K3P11 (Pbcn): calculated and measured properties

Volume. Calculations give 28.64 Å³/atom with HSE06 and 26.53 Å³/atom with r2SCAN+rVV10. In the lab it is 26.83 Å³/atom (diffraction).